Within HSE06, Y16C7PS8 [P-1] is found to have an average volume per atom of 19.3 Å³ per atom.
Experimentally, Mo3Co3N (Fd-3m) has a bulk modulus of 350 GPa (powder, X-ray diffraction in a diamond anvil cell). eta-carbide-type Mo3Co3N was studied in r2SCAN+rVV10, where its bulk modulus B equals 264 GPa.
Within r²SCAN, Ta2NbOs [Fm-3m] is found to have a formation energy per atom of -0.36 eV per atom.
Within PBEsol, an YPd2Si2(103) slab [I4/mmm] is found to have a work function of 4.18 eV.
Within r2SCAN+rVV10, the (110) surface of Laves phase CsBi2 [Fd-3m] is found to have a work function of 3.14 eV.
Within r2SCAN+U, the (11-20) surface of CaZrMo(PO4)3 [R3c] (remark: perhaps lowered by a distortion) is found to have a surface energy of 1.26 J/m^2.
a CaPd4Sb2(301) slab [P42/mnm] was studied in r²SCAN, where its work function equals 4.09 eV.
Cd32Te16Se16I [I-42m] (no spin) was studied in r2SCAN+rVV10, where its ρ equals 5.68 g/cm^3, its atomization energy per atom equals 2.51 eV per atom and its density of states at the Fermi level equals 0.172 per eV per atom.
Within the study of a defect in HSE06 (with r2SCAN's lattice and size correction), a H_i center in Y2ScN3 [P-3m1] is found to have an E_f(H_i⁺, EF = E_VBM) from HSE06 referenced to H2(g) of -0.26 eV.
CaCu3Mn3RuO12 [R-3] was studied in r²SCAN, where its average volume per atom equals 9.5 Å³ per atom.
LiMgRhGa [F-43m] was studied in r²SCAN, where its total magnetic moment per atom equals 0.00 μ_B/atom.
KYTe2 [R-3m] was studied in r2SCAN+rVV10, where its elastic shear modulus equals 20 GPa and its Young's modulus equals 51 GPa.
Within r²SCAN, a BaLaTe4(40-1) slab [C2/m] is found to have a surface energy of 0.32 J/m^2.
Within r2SCAN+rVV10, SrAcBi6 [P4/mmm] is found to have an elastic shear modulus of 15 GPa and a Young's modulus of 41 GPa.
TiSnSb [Fddd] was studied in PBEsol, where its total magnetic moment per atom equals 0.00 μ_B/atom.
SrBiVO5 [Pbca] was studied in r2SCAN+U, where its average volume per atom equals 16.1 Å³ per atom.
a Ti4CN2(130) slab [Cmcm] was studied in r²SCAN, where its work function equals 3.38 eV.
Within the study of a defect (r2SCAN, against HSE06's band edges), interstitial H in CdZnGe2P4 [I-4] is found to have a defect formation energy at mid-gap under the most favorable growth conditions of 1.60 eV.
Within r²SCAN, Ba2Ni5Ge4 [C2/m] is found to have a Wulff shape elongation of 1.09, a flatness of the equilibrium crystal shape of 1.74, a largest {hkl} Wulff area fraction of 43 %, a Wulff-averaged surface energy of 0.81 J/m^2, a formation energy of a 5 nm nanoparticle of -0.339 eV per atom and a sphericity (Wulff construction) of 0.86.
Interstitial H in Hf7ZrO16 [I-4m2] was studied in r2SCAN, against HSE06's band edges, where its donor depth below Ec equals 2.25 eV, its distance of the deepest charge transition level from the closer band edge equals 2.25 eV, its acceptor level above the VBM equals 3.97 eV and its formation energy of H_i⁺ at the VBM relative to H2 gas equals -1.79 eV.
Within RPA, on RPBE's structures, a Lu2Ni2In(010) slab [Cmmm] is found to have a RPA adsorption energy of CO of -1.48 eV.
Bi17In6AlO36 [P1] was studied in r2SCANh, where its total magnetic moment per atom equals 0.00 μ_B/atom.
Within r²SCAN, MnSn4Se5 [I4] is found to have a formation energy per atom of -0.49 eV per atom.
Within GW (G₀W₀@r2SCAN), B2CS [I-42d] is found to have a calculated Eg of 2.50 eV.